C6H6Br2O3 (C2/c): theory against experiment

Volume
- calculated, r2SCAN+rVV10: 11.96 Å³/atom
- lab: 12.82 Å³/atom (293 K, diffraction)